Relaxed structures from a DFT study of F on Se's site in InSe (R3m)

They can include metastable forms and reference structures, such as a clean host or a free molecule. Learned potentials proposed many of the starting structures, and made any amorphous part.

A periodic cell (FIn24Se23, charge -1), relaxed in r2SCAN+rVV10 with forces of up to 0.31 eV/Å left:
48
Lattice="-8.0384 2.3205 -8.4174 -2.0096 -8.1217 -8.4174 -10.048 1.1602 8.4174" pbc="T T T"
In -10.032 -5.803 -14.11
Se -10.023 -3.506 -12.807
Se -5.944 -5.844 -9.755
Se -8.104 -2.593 -9.683
Se -12.101 -2.277 -9.737
F -10.64 -5.354 -9.365
In -8.296 -5.129 -8.568
In -16.143 -4.669 -8.454
In -10.017 -1.256 -8.46
In -6.1 -1.318 -8.473
In -12.291 -4.499 -8.38
In -8.011 -4.646 -5.775
In -16.066 -4.653 -5.665
In -4.013 -4.679 -5.668
In -10.014 -1.184 -5.669
In -6.054 -1.193 -5.677
In -14.042 -1.136 -5.653
In -12.02 -4.656 -5.603
Se -14.062 -5.817 -4.381
Se -10.019 -5.811 -4.384
Se -6.011 -5.836 -4.4
Se -16.057 -2.324 -4.408
Se -12.035 -2.307 -4.378
Se -8.033 -2.344 -4.374
Se -4.018 -2.338 -4.418
Se -6.025 1.146 -4.406
Se -14.032 1.166 -4.382
Se -10.019 1.155 -4.426
Se -11.958 -4.603 -1.291
Se -8.042 -4.637 -1.267
Se -14.019 -1.179 -1.275
Se -5.987 -1.171 -1.338
Se -1.94 -1.233 -1.302
Se -16.103 2.22 -1.302
Se -12.119 2.331 -1.319
Se -9.864 -0.945 -1.221
In -12.024 -6.954 -0.057
In -3.963 -0.04 -0.085
In -7.747 0.468 -0.112
In -14.039 -3.52 -0.038
In -6.045 -3.419 -0.017
In -9.982 -3.33 -0.028
In -12.003 0.023 -0.021
In -8.034 -0.021 2.674
In -4.008 -0.012 2.712
In -10.042 -3.46 2.761
In -12.029 -0.024 2.767
Se -10.027 -1.172 4.066
